DFT-HSE06 run on B3Al5As3Bi5 (R3m) (remark: doubtful: it includes the strain energy of another functional's geometry) finished: formation energy per atom = 0.24 eV atom⁻¹
DFT-r2SCAN run on NbTaGe (P4/nmm) finished: formation energy per atom = -0.36 eV atom⁻¹
DFT-r2SCAN run on RhTlCs2F6 (Fm-3m) finished: formation energy per atom = -2.43 eV atom⁻¹
DFT (LDA) run on Cd2MgF6 (P-31m) (remark: doubtful: it relaxed to a cell whose proportions differ from the given one's by over 8%) finished: formation energy per atom = -2.96 eV atom⁻¹
RPA@r²SCAN run on NiRuSc2 (P4/mmm) finished: formation energy per atom = -0.57 eV atom⁻¹
DFT (LDA) run on MnCuRbTe2 (I-4m2) (remark: doubtful: it includes the strain energy of another functional's geometry) finished: formation energy per atom = -0.24 eV atom⁻¹
DFT-PBEsol run on orthorhombic TaNaO3 (Pnma) finished: formation energy per atom = -2.73 eV atom⁻¹ [experimental value: formation enthalpy -1378 kJ/mol (orthorhombic perovskite, powder, 298 K, oxide melt solution calorimetry with thermochemical cycle)]
SevenNet-l3i5 (machine-learned potential) run on Y2CsF7 (Cmmm) finished: formation energy per atom = -3.94 eV atom⁻¹
DFT-PBEsol run on Nb3Mo2Ru (Cmmm) finished: formation energy per atom = -0.20 eV atom⁻¹
DFT-r2SCAN run on Ba3Ga4Ge2 (C2/m) finished: formation energy per atom = -0.64 eV atom⁻¹
DFT (LDA) run on A15 V3Ge (remark: doubtful: it includes the strain energy of another functional's geometry) finished: formation energy per atom = -0.37 eV atom⁻¹ [experimental value: formation enthalpy -141.2 kJ/mol (cubic, 298 K)]
AM05 run on ordered LaTa0.5Nb0.5O4 (P2) (remark: doubtful: it includes the strain energy of another functional's geometry) finished: formation energy per atom = -3.24 eV atom⁻¹
DFT-PBEsol run on Cu2Ta (Immm) finished: formation energy per atom = 0.14 eV atom⁻¹
DFT-PBEsol run on CuBaTeO6 (P312) finished: formation energy per atom = -1.36 eV atom⁻¹
DFT-r2SCAN run on ordered In0.75Ga0.25P0.75As0.25 (Cm) finished: formation energy per atom = -0.38 eV atom⁻¹
DFT-r2SCAN run on AuPtTi (I4mm) finished: formation energy per atom = -0.78 eV atom⁻¹
r²SCAN+D4 run on ordered Mg0.5Zn0.5O (R3m) (remark: doubtful: it includes the strain energy of another functional's geometry) finished: formation energy per atom = -2.31 eV atom⁻¹
SevenNet-l3i5 (machine-learned potential) run on Co2C (Pbcn) finished: formation energy per atom = 0.05 eV atom⁻¹ [experimental value: Co2C (Pnnm): formation enthalpy 16.8 kJ/mol, or 0.058 eV/atom (298 K)]
DFT-PBEsol run on Sn3PdAu3 (R-3) finished: formation energy per atom = -0.16 eV atom⁻¹
DFT-r2SCAN run on TaPb2ScO6 (P4/mbm) finished: formation energy per atom = -2.61 eV atom⁻¹
DFT-r2SCAN run on Zn6Te5S (I222) finished: formation energy per atom = -0.44 eV atom⁻¹
r²SCAN-L run on ZnNi2AuSc4 (R-3m) (remark: doubtful: it includes the strain energy of another functional's geometry) finished: formation energy per atom = -0.50 eV atom⁻¹
DFT-PBEsol run on CuAu7 (I4/mmm) finished: formation energy per atom = -0.01 eV atom⁻¹
MACE-MPA-0 (machine-learned potential) run on Hg4RbP3 (R-3m) finished: formation energy per atom = 0.05 eV atom⁻¹
r²SCAN+rVV10 run on Zn2Os2LaC (P4/mmm) finished: formation energy per atom = -0.21 eV atom⁻¹
DFT-r2SCAN run on L12 Co3V finished: formation energy per atom = -0.02 eV atom⁻¹
optB88-vdW run on C14H12F4At2N2 (P2_1/c) (remark: doubtful: it includes the strain energy of another functional's geometry) finished: formation energy per atom = -0.27 eV atom⁻¹
SevenNet-0 (machine-learned potential) run on CoMn (Pm-3m) finished: formation energy per atom = 0.00 eV atom⁻¹
MS2 run on SnZnNa2Te4 (I-4) (remark: doubtful: it includes the strain energy of another functional's geometry) finished: formation energy per atom = -0.54 eV atom⁻¹
DFT-PBEsol run on K3Ba6SbP2O3 (C2/m) finished: formation energy per atom = -1.46 eV atom⁻¹
DFT-PBEsol run on ordered Sr0.75Ca0.25O (Cmmm) finished: formation energy per atom = -2.87 eV atom⁻¹
DFT-r2SCAN run on Au2La (Cmmm) finished: formation energy per atom = -0.90 eV atom⁻¹